Calculated properties

Crystal; Space group; System; Theory; Remark; Computed E_gap [eV]; observed
YLu2ScO6; R3; under biaxial strain of +1% in the (11-20) plane; optB88-vdW; -; 4.1; -
ZrNb6N7; R-3m; -; r²SCAN; -; 0.0; -
rock-salt SrS; Fm-3m; +3.6% biaxial strain in the (110) plane; GW (G0W0@PBE); -; 4.1; unstrained SrS (rock salt, Fm-3m): band gap = 4.3 eV (indirect)
BaPbZr2O6; Pmm2; uniaxially strained by -0.5% along [010]; HSE06@PBE; -; 5.0; -
CdZn2SSe2; Cm; -0.5% uniaxial strain along [100]; HSE06@PBE; -; 1.9; -
InGa2AlO6; Cm; +1.5% biaxial strain in the (001) plane; HSE06@PBE; -; 3.9; -
alpha-CsCl; Pm-3m; -; HSE06@PBE; -; 6.3; band gap = 8.3 eV
PbF2; Fm-3m; +2.4% biaxial strain in the (001) plane; GGA-PBE; -; 4.2; unstrained PbF2 (CaF2 type, Fm-3m): band gap = 5.0 eV (approximate)
PtNiGeSi; Pmc21; uniaxially strained by +3% along [001]; GGA-PBE; -; 0.0; -
MgZn2Te3; Imm2; under biaxial strain of +2% in the (001) plane; mBJ; -; 2.5; -
LiAsF6; R-3; -; LDA; -; 5.4; -
Ag4NCl; P-6m2; -; rev-vdW-DF2; -; 0.0; -
CdCl2; Ibam; -; HSE; -; 4.5; CdCl2 (R-3m): band gap = 6.4 eV (single crystal, near-normal-incidence reflectance)
CuPbF6; P-1; -; HSEsol; -; 1.7; -
NaSr2O6Br; Fm-3m; lattice fixed to that of NaSr2O6I; HSE06@PBE; -; 2.6; -
guanajuatite (Bi2Se3); -; -; PBEsol+D3(BJ); -; 0.9; Bi2Se3 (tetradymite, R-3m): band gap = 0.27 eV (298 K)
CdF2; P42/mnm; under biaxial strain of -1.2% in the (001) plane; PBE0@PBE; -; 5.7; unstrained CdF2 (cubic fluorite, Fm-3m): band gap = 8.0 eV
PdNiGeSi; Pm; uniaxially strained by -2% along [100]; GGA-PBEsol; -; 0.0; -
Ni3B; Pnma; under an applied pressure of 12 GPa; SCAN; -; 0.0; Ni3B (Pnma) at ambient pressure: band gap = 0 eV (a metal, no gap)
Mg2SiO4; I4/mmm; -; HSE06@PBE; -; 5.3; Mg2SiO4 (forsterite, Pnma): optical gap = 7.5 eV (single crystal, onset of absorption, possibly excitonic, band gap may be higher, optical transmission)
KCoF3; P4/mmm; -; MS2; -; 0.0; -
Ta4CN; P312; -; GGA-PBEsol; -; 0.0; -
NbMoSe4; P-6m2; -; GGA-PBEsol; -; 0.0; -
V2CrN3; Immm; -; GGA-PBE; doubtful; 0.0; -